Cu₆GaSn in P6̄m2, #187 | r2SCAN+rVV10 | cell volume per atom 12.9 Å^3/atom
cubic SrF₂(110) slab, 16.3 Å film | DFT-LDA | valence band maximum below the vacuum level 6.78 eV; vs experimental value: SrF2 (Fm-3m): ionisation energy = 10.96 eV (printed as work function, counted from valence band top)
CdSnAs₂(112̄0) slab in R3̄m, #166, 4.0 Å film | GGA-PBEsol | surface formation energy 0.40 J m⁻²
PdNiP in P31m, #157, neutral antisite Ni on the Pd sublattice (NiPd), 27-atom cell | GGA-PBEsol | DOS within ~0.4 eV of E_F 0.549 states/eV per atom
1T-TiSe₂ in P3̄m1, #164, neutral O interstitial (Oᵢ), 27-atom cell, Ti-rich | MACE-MPA-0 (machine-learned potential) (remark: doubtful: it includes the strain energy of another functional's geometry) | energy of formation -0.97 eV
ZrSiS(100) slab in P4/nmm, #129, 10.5 Å film | DFT-LDA | mean nearest-neighbour distance 2.521 Å | film thickness measured between the outermost atomic centers 8.973 Å | shortest interatomic distance 2.420 Å
Mo in Im-3m, (001) surface, 11.1 Å film | DFT-LDA (remark: doubtful: it includes the strain energy of another functional's geometry) | surface formation energy 3.72 J m⁻²; vs experimental value: Mo (bcc, Im-3m): mean surface energy = 2.2 J/m²
ordered Zr₀.₅Ti₀.₅N in R3̄m, #166, neutral Zr vacancy (VZr), 32-atom cell | optB86b-vdW | DOS within ~0.4 eV of E_F 0.327 states/eV per atom
tetragonal SnO, nanosheet, 2 layers | PBE+D3(BJ) | cleavage energy E_cl 0.58 J m⁻²
In₆P₅As in C222, #21, neutral H interstitial (Hᵢ), 24-atom cell, from the pure elements | GGA-PBE | energy of formation 1.45 eV
Ga₂Al₂As₃Sb(112̄0) slab in R3m, #160, 8.2 Å film | GGA-PBEsol | theoretical band-gap energy 0.83 eV
NaLiH₄O₂Cl₂ in Cmcm, #63 | HSE06@PBE | theoretical band-gap energy 6.47 eV
wurtzite CdS in P63mc, (11-20) surface, 6.3 Å film | PW91 | electron affinity (EA) 4.03 eV; vs experimental value: CdS (P63mc): electron affinity = 4.8 eV (single crystal, photoemission)
half-Heusler ScAuSn(110) slab in F4̄3m, #216, 11.3 Å film | GGA-PBE | work function 4.13 eV
face-centered cubic Y | PET-MAD-S 1.6 (machine-learned potential) | speed of sound (longitudinal, polycrystalline) 3.639 km/s | polycrystalline shear wave velocity 1.987 km/s | Θ_D (elastic) 205.1 K; vs experimental value: Y (P63/mmc): transverse speed of sound = 2.52 km/s, Debye temperature = 248 K (calorimetric); Y (α, P63/mmc): longitudinal speed of sound = 4280 m/s, or 4.28 km/s
gamma-CuBr in F-43m | MACE-MPA-0 (machine-learned potential) | E_f -0.37 eV atom⁻¹; vs experimental value: formation enthalpy = -104.6 kJ/mol (sphalerite)
BiNbO4 in P2/c, Mo substituting for Nb, 1 in 4 | GGA-PBEsol (remark: doubtful) | total spin magnetic moment of the cell 0.000 μ_B | largest single-site spin moment (m_max) 0.000 μ_B
MnCoS₂ in R3̄m, #166 | PET-OMat-S (machine-learned potential) | cell volume per atom 14.8 Å^3/atom
ordered NiGe₀.₅Si₀.₅ in Pmn2₁, #31 | GGA-PBE | DOS within ~0.2 eV of E_F 0.277 states/eV per atom
ordered Ge₀.₂₅Si₀.₇₅ in P3m1, #156, substitutional As impurity at the Ge site (AsGe), under -1.5% of biaxial strain in the (0001) plane, 1 in 9 | r²SCAN (remark: doubtful: it includes the strain energy of another functional's geometry) | substitution energy E_sub 0.58 eV
InGaAl₂N₄ in Pm, #6, neutral N vacancy (VN) (site 3 of 4), 32-atom cell | MS2 | total spin magnetic moment of the cell 0.993 μ_B | largest single-site spin moment (m_max) 0.141 μ_B
AlIn₂Ga₃As₆(101̄0) slab in P31m, #157, 12.3 Å film | GGA-PBEsol | electron affinity (EA) 3.98 eV
diamond cubic Si in Fd-3m | r²SCAN | cell volume per atom 20.2 Å^3/atom; vs experimental value: volume = 20.02 Å³/atom (300 K, diffraction)
NbWS₂Se₂ in P3m1, #156, substitutional As impurity at the S site (AsS) (next to 3 Nb), 1 in 8 | optB88-vdW | DOS within ~0.4 eV of E_F 0.421 states/eV per atom
ordered WS₁.₇₅Se₀.₂₅ in P3m1, #156 | HSEsol | theoretical largest energy gap near the Fermi level 1.201 eV | theoretical ε(lowest unoccupied) − ε(highest occupied) 1.201 eV
La2TaNbO8 in P2, neutral La vacancy (site 2 of 2), 24-atom cell | GGA-PBEsol | total spin magnetic moment of the cell 3 μ_B | largest single-site spin moment (m_max) 0.439 μ_B
ordered Ta₀.₂₅Nb₀.₇₅ in Fm3̄m, #225 | GGA-PBEsol | cell parameter a 6.547 Å | volumetric mass density 10.88 g cm⁻³ | mean nearest-neighbour distance 2.835 Å | shortest interatomic distance 2.835 Å
ordered Mg₀.₇₅Zn₀.₂₅O in P4/mmm, #123, substitutional P impurity at the O site (PO) (site 3 of 3), under +1.6% of biaxial strain in the (001) plane, 1 in 16 | GGA-PBE (remark: doubtful: the moment doesn't fit the electron count, so bands are partly filled on this k-mesh) | total spin magnetic moment of the cell 0.761 μ_B | largest single-site spin moment (m_max) 0.140 μ_B
MnZnO₂(112̄0) slab in P6̄m2, #187, 3.6 Å film | GGA-PBEsol (remark: not the ground state) | surface formation energy 0.86 J m⁻²
Al₄Hf₂C₅ in C2/m, #12, substitutional Ta impurity at the Hf site (TaHf), 1 in 6 | vdW-DF-cx (remark: doubtful: it includes the strain energy of another functional's geometry) | substitution energy E_sub 0.76 eV
InBP₂(112̄0) slab in R3m, #160, 3.7 Å film | rev-vdW-DF2 (remark: doubtful: it includes the strain energy of another functional's geometry) | surface formation energy 0.28 J m⁻²
ZnSiN₂(112̄0) slab in P3m1, #156, 6.1 Å film | MACE-MPA-0 (machine-learned potential) | surface formation energy 1.02 J m⁻²